Simulation summary

C6H4BrNO3 [P2_1/c, monoclinic] by optB88-vdW (remark: doubtful) => m_e* 2.99 m₀
1:2 ordered perovskite barium magnesium tantalate by HSE06 => volume per atom 13.6 A^3/atom; vs lab value: volume 13.65 Å³/atom (diffraction)